hexagonal AlB2As3 (P63mc, no. 186); r²SCAN; median photon energy of the optical transitions 5.234 eV
monoclinic C8H4N2S2 (P21/c, no. 14), at p = 6 GPa; HSE06+D3(BJ); computed band gap 3.26 eV
hexagonal SnAlCu10 (P-62m, no. 189); GGA-PBEsol; density of states N(E) averaged over approximately EF ± 0.4 eV 0.303 states/eV per atom
tetragonal AgNi2Mo (P4/mmm, no. 123), using the MoNi2Zn cell parameters; GGA-PBEsol; density of states N(E) averaged over approximately EF ± 0.2 eV 0.622 states/eV per atom; average band velocity magnitude at EF 4.735 10⁵ m/s
Hf2ZrSnS8 (P1), at 1.5 GPa; evGW@r²SCAN; computed band gap 1.56 eV
tetragonal TaP (I41md, no. 109), ε_biax = -3% in the (100) plane; HISS; computed band gap 0.00 eV; vs measured: unstrained TaP (I41md): band gap = 0 eV (metallic, no gap)
NiAs-type BeSe, at p = 2 GPa; HLE16; directionally averaged hole effective mass (harmonic mean) 0.416 m_0
hexagonal Ni5Pt (P-62m, no. 189); r²SCAN (remark: doubtful: it includes the strain energy of another functional's geometry); formation energy from the elements -0.01 eV/atom
orthorhombic MgSiSbAs (I212121, no. 24); PBE0; computed smallest valence-to-conduction band gap at the same k-point 1.872 eV
triclinic C4H10O (P1, no. 1); DD-PBE0; computed smallest valence-to-conduction band gap at the same k-point 10.10 eV
wurtzite CdS, wurtzite starting geometry; GW (G0W0@PBE); computed band gap 1.96 eV; vs measured: band gap = 2.42 eV (hexagonal)
monoclinic InBi2S4Cl (C2/m, no. 12); vdW-DF3-opt1; average electron effective mass 0.25 m_0
pyrochlore V2Y2O7, (111) plane strained biaxially by +2.25%, remaining dimensions unchanged; HSE; max. atomic spin moment ms 1.015 μB
monoclinic SnZnAg2S3Te (Cm, no. 8), Cm chemical order, 67% hetero-pairs; LDA (remark: doubtful: it includes the strain energy of another functional's geometry); energy relative to the Cm ordering with 100% unlike pairs 24.67 meV atom⁻¹
monoclinic MoSeTe (C2/m, no. 12); LDA (remark: doubtful: it includes the strain energy of another functional's geometry); formation energy from the elements -0.47 eV/atom
orthorhombic SnRuLa3 (Fmmm, no. 69); r²SCAN; ρ 7.457 g/cm3; average nearest-neighbor distance 2.972 Å; lattice parameter along the a axis 6.931 Å; unit cell dimension b 10.02 Å; c-axis lattice parameter 16.32 Å; average distance from the Sn site to the atoms in its nearest-neighbour shell 2.859 Å
monoclinic C4Se6 (P21/c, no. 14); r²SCAN+D3(BJ) (remark: doubtful: it includes the strain energy of another functional's geometry); formation energy from the elements 0.56 eV/atom
tetragonal Ni2PdPt2Fe5 (P4/mmm, no. 123), ε_biax = -2.4% in the (100) plane; GGA-PBEsol; net magnetic moment μ 1.59 μB/atom
orthorhombic Sc2PSbO8 (Cmmm, no. 65); r²SCAN+rVV10; directionally averaged hole effective mass (harmonic mean) 1.988 m_0
rhombohedral ErOF (R-3m, no. 166); DD-r²SCANH; net magnetic moment μ 1.00 μB/atom
monoclinic Co2SnSeS2 (C2/m, no. 12); r²SCAN; volume 16.8 Å³ per atom
Ga2AlAs3 (Cmc21), Cmc21 order with 44% unlike pairs; HSE; formation energy from the elements -0.52 eV/atom
orthorhombic Nb5TaP6 (Amm2, no. 38); GGA-PBEsol; volume 15.5 Å³ per atom
hexagonal AlP5N5As (P-6m2, no. 187); r²SCAN+D3(BJ); density of states N(E) averaged over approximately EF ± 0.4 eV 0.427 states/eV per atom
orthorhombic PdPtCoCu (Pmmm, no. 47); LDA; density of states N(E) averaged over approximately EF ± 0.2 eV 1.457 states/eV per atom; spin polarisation of the electronic states near the Fermi level -67.99 %; max. atomic spin moment ms 1.817 μB
cubic Cu (Im-3m, no. 229); AM05; density of states N(E) averaged over approximately EF ± 0.2 eV 0.308 states/eV per atom; average band velocity magnitude at EF 10.76 10⁵ m/s; elastic tensor component C11 165.7 GPa; elastic tensor component C12 174.7 GPa; elastic tensor component C44 124.3 GPa
monoclinic C6H8N8O8 (C2/m, no. 12), at p = 1.5 GPa; rVV10; directionally averaged hole effective mass (harmonic mean) 1.162 m_0
KLaHf2O6 (P4/mmm); MACE-MPA-0 (machine-learned potential) (remark: without LO-TO splitting); highest-frequency Γ mode without LO–TO splitting 769 1/cm
trigonal Ge3SSe3Te2 (P3m1, no. 156), ε_biax = -2.4% in the (0001) plane; optB88-vdW; density of states N(E) averaged over approximately EF ± 0.2 eV 0.522 states/eV per atom
cubic InCuIrTa (F-43m, no. 216); PET-OMat-S (machine-learned potential) (remark: without LO-TO splitting); highest-frequency Γ mode without LO–TO splitting 174 1/cm
K3Na2AuO2Te (P-4m2), -1% biaxial strain in the (001) plane; GGA-PBEsol; directionally averaged hole effective mass (harmonic mean) 1.343 m_0; total energy per atom referenced to zero strain 1.072 meV atom⁻¹; ⟨σ∥⟩ (tension positive) -0.572 GPa
rhombohedral Cu2PtCo2 (R-3m, no. 166); SevenNet-0 (machine-learned potential); frequency of the lowest Γ-point optical mode (negative values denote imaginary frequencies) 47.83 1/cm